{"compound": "α-SnCsI3", "system": "+0.8% [001] uniaxial strain", "method": "PET-OMAD-S (machine-learned potential)", "volume [Å³/atom]": 46.2, "measured": "unstrained SnCsI3 (Pnma): volume = 43.59 Å³/atom (300 K, diffraction)"}
{"compound": "Au2Hg2O5", "space_group": "P-3m1, trigonal", "method": "PBE+D3(BJ)", "volume [Å³/atom]": 13.5}